First-principles data

[r2SCAN+D3(BJ)] C10H10F6IN2P in C2/m: mean atomic volume = 12 Å^3/atom [experiment: volume 12.43 Å³/atom (170 K, diffraction)]
[DFT (LDA)] As2O3 in R3m, -1% uniaxial strain along [1-100] (remark: doubtful: it relaxed to a cell whose proportions differ from the given one's by over 8%): calculated minimum direct band gap = 2.294 eV [experiment: unstrained As2O3 (monoclinic, P21/c): band gap 4.0 eV]